C8H12O2 (P21/c): calculated and measured properties

Volume
- calculated, r2SCAN+rVV10: 7.32 Å³/atom
- expt.: 8.02 Å³/atom (223 K, diffraction)